{"formula": "Ba3Er4O9", "sg": "R3", "xc": "hybrid DFT (HSE06)", "remark": "4f levels left out", "calculated Eg [eV]": 5.2}
{"formula": "TlCuF₅", "sg": "C2/c", "xc": "r²SCAN+rVV10", "calculated Eg [eV]": 1.1}
{"formula": "CsPb", "sg": "P4₂/n", "xc": "DFT (r2SCAN)", "calculated Eg [eV]": 0.3}
{"formula": "LiLu₂TaO₆", "sg": "R3", "xc": "r²SCANh", "calculated Eg [eV]": 5.9}
{"formula": "V₄Zn₂O", "sg": "P4/mmm", "xc": "hybrid DFT (HSE06)", "calculated Eg [eV]": 0.0}
{"formula": "Li₄Cr₂O₇(O₂)", "sg": "P1", "case": "no spin", "xc": "DFT-PBE", "calculated Eg [eV]": 1.3}
{"formula": "WS₂ (tungsten disulfide)", "sg": "R3m", "xc": "DFT-PBE", "calculated Eg [eV]": 1.6, "lab value": "WS2 (phase not stated): band gap = 1.4 eV (bulk)"}
{"formula": "RbMnFeF6", "sg": "F-43m", "xc": "hybrid DFT (HSE06)", "calculated Eg [eV]": 3.5}
{"formula": "rocksalt rubidium fluoride", "xc": "hybrid DFT (HSE06)", "calculated Eg [eV]": 7.5, "lab value": "band gap = 10.3 eV"}
{"formula": "TlSbO₂", "sg": "Imma", "xc": "HSE06+D3", "calculated Eg [eV]": 1.4}
{"formula": "GdPd₃S₄", "sg": "Pm3̄n", "xc": "DFT (r2SCAN)", "calculated Eg [eV]": 0.0}
{"formula": "KNiF4", "sg": "Pbam", "xc": "hybrid DFT (HSE06)", "calculated Eg [eV]": 2.5}
{"formula": "Cs₂MnCrO₄", "sg": "I4̄", "xc": "DFT-PBE", "calculated Eg [eV]": 0.7}
{"formula": "Rh₂Pt₇B", "sg": "R3m", "xc": "DFT-PBE", "calculated Eg [eV]": 0.0}
{"formula": "CsMgCd", "sg": "I-42m", "xc": "hybrid DFT (HSE06)", "calculated Eg [eV]": 0.0}
{"formula": "ordered Hg₀.₈Cd₀.₂O", "sg": "C2", "xc": "DD-r²SCANH with spin-orbit coupling", "calculated Eg [eV]": 2.8}